DFT results

compound; symmetry; system; theory; remark; result; experiment
Cd₂SO; Pmc2₁; -; PBEsol; -; "orientation-averaged phonon thermal conductivity at 300 K 5.039 W m-1 K-1; mean phonon thermal conductivity κ_ph at 300 K, excluding phonon-isotope scattering 5.160 W m-1 K-1"; -
Ge₃TiO₈; Pmmm; -; PET-OMat-S (machine-learned potential); -; "orientation-averaged phonon thermal conductivity at 300 K 17.21 W m-1 K-1; mean phonon thermal conductivity κ_ph at 300 K, excluding phonon-isotope scattering 17.62 W m-1 K-1"; -
ordered MgSe₀.₅Te₀.₅; R3m; -; PET-MAD-S 1.6+D3(BJ) (machine-learned potential); -; "orientation-averaged phonon thermal conductivity at 300 K 13.10 W m-1 K-1; lattice thermal conductivity perpendicular to the c axis at 300 K 13.98 W m-1 K-1; lattice thermal conductivity parallel to c (300 K) 11.35 W m-1 K-1; mean phonon thermal conductivity κ_ph at 300 K, excluding phonon-isotope scattering 13.90 W m-1 K-1"; -
HfZr₂S₆; P3̄1m; -; PET-OMAD-S+D3(BJ) (machine-learned potential); -; "orientation-averaged phonon thermal conductivity at 300 K 7.300 W m-1 K-1; lattice thermal conductivity perpendicular to the c axis at 300 K 9.402 W m-1 K-1; lattice thermal conductivity parallel to c (300 K) 3.098 W m-1 K-1; mean phonon thermal conductivity κ_ph at 300 K, excluding phonon-isotope scattering 7.390 W m-1 K-1"; -
magnesium fluoride; Pbcn; -; PET-MAD-S 1.6+D3(BJ) (machine-learned potential); -; "orientation-averaged phonon thermal conductivity at 300 K 15.81 W m-1 K-1; mean phonon thermal conductivity κ_ph at 300 K, excluding phonon-isotope scattering 16.00 W m-1 K-1"; MgF2 (P42/mnm): thermal conductivity = 0.151 W/(cm K) (293 K)
Mg2TaN3; Cmc21; -; PET-MAD-S 1.6+D3(BJ) (machine-learned potential); -; "orientation-averaged phonon thermal conductivity at 300 K 31.52 W m-1 K-1; mean phonon thermal conductivity κ_ph at 300 K, excluding phonon-isotope scattering 32.33 W m-1 K-1"; -
indium bismuthide; F4̄3m; -; PBEsol; -; "orientation-averaged phonon thermal conductivity at 300 K 5.736 W m-1 K-1; mean phonon thermal conductivity κ_ph at 300 K, excluding phonon-isotope scattering 5.739 W m-1 K-1"; InBi (P4/nmm): thermal conductivity = 0.011 W/(cm K), or 1.1 W/(m K)
ordered Zn₀.₇₅Cd₀.₂₅S; P6₃mc; -; r2SCAN; -; "orientation-averaged phonon thermal conductivity at 300 K 14.45 W m-1 K-1; lattice thermal conductivity perpendicular to the c axis at 300 K 13.99 W m-1 K-1; lattice thermal conductivity parallel to c (300 K) 15.37 W m-1 K-1; mean phonon thermal conductivity κ_ph at 300 K, excluding phonon-isotope scattering 15.18 W m-1 K-1"; -
InAl₂BN₄; P4̄2m; -; PET-OMAD-S+D3(BJ) (machine-learned potential); -; "orientation-averaged phonon thermal conductivity at 300 K 53.46 W m-1 K-1; lattice thermal conductivity perpendicular to the c axis at 300 K 55.98 W m-1 K-1; lattice thermal conductivity parallel to c (300 K) 48.41 W m-1 K-1; mean phonon thermal conductivity κ_ph at 300 K, excluding phonon-isotope scattering 53.98 W m-1 K-1"; -
CuGePSe; R3m; -; PET-OMAD-S (machine-learned potential); "metallic, and in good metals electrons carry most of the heat; the lattice part leaves out scattering by electrons, so may be too high"; "orientation-averaged phonon thermal conductivity at 300 K 13.13 W m-1 K-1; lattice thermal conductivity perpendicular to the c axis at 300 K 13.59 W m-1 K-1; lattice thermal conductivity parallel to c (300 K) 12.23 W m-1 K-1; mean phonon thermal conductivity κ_ph at 300 K, excluding phonon-isotope scattering 13.59 W m-1 K-1"; -
CuZnGaSe₃; Cm; -; PET-MAD-S 1.6 (machine-learned potential); -; "orientation-averaged phonon thermal conductivity at 300 K 6.713 W m-1 K-1; mean phonon thermal conductivity κ_ph at 300 K, excluding phonon-isotope scattering 6.796 W m-1 K-1"; -
hexagonal diamond silicon; -; (101̄0) biaxial strain, ε = +1.5%; PET-OMAD-S (machine-learned potential); -; "orientation-averaged phonon thermal conductivity at 300 K 89.33 W m-1 K-1; lattice thermal conductivity perpendicular to the c axis at 300 K 91.48 W m-1 K-1; lattice thermal conductivity parallel to c (300 K) 85.01 W m-1 K-1; mean phonon thermal conductivity κ_ph at 300 K, excluding phonon-isotope scattering 93.67 W m-1 K-1"; "Si (Fd-3m): thermal conductivity = 1.45 W/(cm K) (n-type); unstrained Si (Fd-3m): thermal conductivity = 150 W/(m K) (bulk); unstrained Si (diamond, Fd-3m): thermal conductivity = 149 W/(m K) (298 K)"
zinc(II) selenide; P4₂/mnm; -; PET-OMat-S (machine-learned potential); -; "orientation-averaged phonon thermal conductivity at 300 K 6.893 W m-1 K-1; lattice thermal conductivity perpendicular to the c axis at 300 K 5.956 W m-1 K-1; lattice thermal conductivity parallel to c (300 K) 8.768 W m-1 K-1; mean phonon thermal conductivity κ_ph at 300 K, excluding phonon-isotope scattering 7.110 W m-1 K-1"; ZnSe (F-43m): thermal conductivity = 18 W/(m K) (300 K, CVD material), thermal conductivity = 19 W/(m K) (300 K), thermal conductivity = 19 W/(m K) (298 K)
Mg₅ZnO₆; R32; (0001) biaxial strain, ε = +0.5%; r2SCAN; -; "orientation-averaged phonon thermal conductivity at 300 K 27.16 W m-1 K-1; lattice thermal conductivity perpendicular to the c axis at 300 K 21.03 W m-1 K-1; lattice thermal conductivity parallel to c (300 K) 39.42 W m-1 K-1; mean phonon thermal conductivity κ_ph at 300 K, excluding phonon-isotope scattering 28.05 W m-1 K-1"; -
Mg2HgZnTe4; R3m; -; PBEsol; doubtful; "orientation-averaged phonon thermal conductivity at 300 K 2.112 W m-1 K-1; lattice thermal conductivity parallel to c (300 K) 1.076 W m-1 K-1; mean phonon thermal conductivity κ_ph at 300 K, excluding phonon-isotope scattering 2.145 W m-1 K-1"; -
MgZn₂S₃; P3m1; -; r2SCAN; -; "orientation-averaged phonon thermal conductivity at 300 K 17.08 W m-1 K-1; lattice thermal conductivity perpendicular to the c axis at 300 K 18.39 W m-1 K-1; lattice thermal conductivity parallel to c (300 K) 14.48 W m-1 K-1; mean phonon thermal conductivity κ_ph at 300 K, excluding phonon-isotope scattering 17.79 W m-1 K-1"; -
ordered Mg₀.₅Cd₀.₅O; R3̄m; (0001) biaxial strain, ε = +0.8%; PET-OMAD-S (machine-learned potential); -; "orientation-averaged phonon thermal conductivity at 300 K 6.686 W m-1 K-1; lattice thermal conductivity perpendicular to the c axis at 300 K 6.885 W m-1 K-1; lattice thermal conductivity parallel to c (300 K) 6.288 W m-1 K-1; mean phonon thermal conductivity κ_ph at 300 K, excluding phonon-isotope scattering 6.819 W m-1 K-1"; -
ordered Hf₀.₅Zr₀.₅O₂; P4̄m2; applied [001]–[110] shear of +4.5%; PBEsol; doubtful: two programs disagree under PBEsol; "orientation-averaged phonon thermal conductivity at 300 K 3.660 W m-1 K-1; lattice thermal conductivity perpendicular to the c axis at 300 K 3.908 W m-1 K-1; mean phonon thermal conductivity κ_ph at 300 K, excluding phonon-isotope scattering 3.664 W m-1 K-1"; -
ordered GaAs₀.₈₇₅Sb₀.₁₂₅; P4̄m2; -; PET-OMat-S+D3(BJ) (machine-learned potential); -; "orientation-averaged phonon thermal conductivity at 300 K 21.43 W m-1 K-1; lattice thermal conductivity perpendicular to the c axis at 300 K 21.43 W m-1 K-1; lattice thermal conductivity parallel to c (300 K) 21.43 W m-1 K-1; mean phonon thermal conductivity κ_ph at 300 K, excluding phonon-isotope scattering 21.78 W m-1 K-1"; -
stannite Cu₂HgSnTe₄; -; -; PET-OMAD-S (machine-learned potential); -; "orientation-averaged phonon thermal conductivity at 300 K 2.168 W m-1 K-1; lattice thermal conductivity perpendicular to the c axis at 300 K 2.344 W m-1 K-1; lattice thermal conductivity parallel to c (300 K) 1.815 W m-1 K-1; mean phonon thermal conductivity κ_ph at 300 K, excluding phonon-isotope scattering 2.182 W m-1 K-1"; thermal conductivity = 1.1 W/(m K) (295 K, less the electrons' part, lattice part)
SrMg₂N₂; P3̄m1; (0001) biaxial strain, ε = +2%; PET-OMAD-S+D3(BJ) (machine-learned potential); -; "orientation-averaged phonon thermal conductivity at 300 K 10.99 W m-1 K-1; lattice thermal conductivity perpendicular to the c axis at 300 K 11.98 W m-1 K-1; lattice thermal conductivity parallel to c (300 K) 9.015 W m-1 K-1; mean phonon thermal conductivity κ_ph at 300 K, excluding phonon-isotope scattering 11.19 W m-1 K-1"; -
Ga2AlN3; P3m1; at 5 GPa; PET-MAD-S 1.6 (machine-learned potential); -; "orientation-averaged phonon thermal conductivity at 300 K 158.7 W m-1 K-1; lattice thermal conductivity perpendicular to the c axis at 300 K 176.6 W m-1 K-1; lattice thermal conductivity parallel to c (300 K) 122.8 W m-1 K-1; mean phonon thermal conductivity κ_ph at 300 K, excluding phonon-isotope scattering 180.3 W m-1 K-1"; -
SrSe; R3m; -; PET-MAD-S 1.6 (machine-learned potential); -; "orientation-averaged phonon thermal conductivity at 300 K 5.563 W m-1 K-1; lattice thermal conductivity perpendicular to the c axis at 300 K 5.431 W m-1 K-1; lattice thermal conductivity parallel to c (300 K) 5.827 W m-1 K-1; mean phonon thermal conductivity κ_ph at 300 K, excluding phonon-isotope scattering 5.735 W m-1 K-1"; -
2H-SnS2; P-3m1; -; PET-OMAD-S+D3(BJ) (machine-learned potential); -; "orientation-averaged phonon thermal conductivity at 300 K 9.953 W m-1 K-1; lattice thermal conductivity perpendicular to the c axis at 300 K 13.55 W m-1 K-1; lattice thermal conductivity parallel to c (300 K) 2.748 W m-1 K-1; mean phonon thermal conductivity κ_ph at 300 K, excluding phonon-isotope scattering 10.23 W m-1 K-1"; SnS2 (P-3m1): thermal conductivity = 3.45 W/(m K) (nanostructure, 16 nm, in the basal plane, 295 K, microfabricated thermoelectric measurement platform)
LiGaC; F4̄3m; -; r2SCAN; doubtful: two programs disagree under PBEsol; "orientation-averaged phonon thermal conductivity at 300 K 38.10 W m-1 K-1; mean phonon thermal conductivity κ_ph at 300 K, excluding phonon-isotope scattering 48.25 W m-1 K-1"; -
ordered Ga₀.₂₅Al₀.₇₅N; R3̄m; +1.5% uniaxial strain parallel to [11̄00]; PET-OMat-S (machine-learned potential); -; "orientation-averaged phonon thermal conductivity at 300 K 13.37 W m-1 K-1; lattice thermal conductivity perpendicular to the c axis at 300 K 15.97 W m-1 K-1; lattice thermal conductivity parallel to c (300 K) 8.171 W m-1 K-1; mean phonon thermal conductivity κ_ph at 300 K, excluding phonon-isotope scattering 13.42 W m-1 K-1"; -
InAl₂P₃; P3m1; -; PET-OMAD-S (machine-learned potential); -; "orientation-averaged phonon thermal conductivity at 300 K 30.33 W m-1 K-1; lattice thermal conductivity perpendicular to the c axis at 300 K 36.24 W m-1 K-1; lattice thermal conductivity parallel to c (300 K) 18.52 W m-1 K-1; mean phonon thermal conductivity κ_ph at 300 K, excluding phonon-isotope scattering 30.39 W m-1 K-1"; -
AlBN₂; P3m1; -; PET-MAD-S 1.6 (machine-learned potential); -; "orientation-averaged phonon thermal conductivity at 300 K 24.65 W m-1 K-1; lattice thermal conductivity perpendicular to the c axis at 300 K 19.32 W m-1 K-1; lattice thermal conductivity parallel to c (300 K) 35.30 W m-1 K-1; mean phonon thermal conductivity κ_ph at 300 K, excluding phonon-isotope scattering 24.85 W m-1 K-1"; -
chalcostibite CuSbS2; Pnma; -1.2% biaxial strain in the (100) plane; PET-OMat-S+D3(BJ) (machine-learned potential); -; "orientation-averaged phonon thermal conductivity at 300 K 3.613 W m-1 K-1; mean phonon thermal conductivity κ_ph at 300 K, excluding phonon-isotope scattering 3.628 W m-1 K-1"; unstrained CuSbS2 (Pnma): thermal conductivity = 1.5 W/(m K) (300 K)
cadmoselite (cadmium selenide); -; -0.75% uniaxial strain parallel to [112̄0]; PBEsol; doubtful; "orientation-averaged phonon thermal conductivity at 300 K 7.394 W m-1 K-1; lattice thermal conductivity perpendicular to the c axis at 300 K 7.158 W m-1 K-1; lattice thermal conductivity parallel to c (300 K) 7.866 W m-1 K-1; mean phonon thermal conductivity κ_ph at 300 K, excluding phonon-isotope scattering 7.591 W m-1 K-1"; "unstrained CdSe (P63mc): thermal conductivity = 4.53 W/(m K) (295 K); unstrained CdSe (hexagonal, point group 6mm, P63mc): thermal conductivity = 6.2 W/(m K) (single crystal, in the basal plane, 293 K), thermal conductivity = 6.9 W/(m K) (single crystal, along c, 293 K)"
coloradoite (mercuric telluride); -; (110) biaxial strain, ε = +1%; PBEsol; doubtful; "orientation-averaged phonon thermal conductivity at 300 K 2.326 W m-1 K-1; mean phonon thermal conductivity κ_ph at 300 K, excluding phonon-isotope scattering 2.336 W m-1 K-1"; unstrained HgTe (F-43m): thermal conductivity = 0.02 W/(cm K), or 2 W/(m K)
strontiofluorite (strontium fluoride); -; Pnma starting geometry; r2SCAN; doubtful: a label or description may not fit the structure that was computed; "orientation-averaged phonon thermal conductivity at 300 K 10.11 W m-1 K-1; mean phonon thermal conductivity κ_ph at 300 K, excluding phonon-isotope scattering 10.13 W m-1 K-1"; thermal conductivity = 0.1 W/(cm K)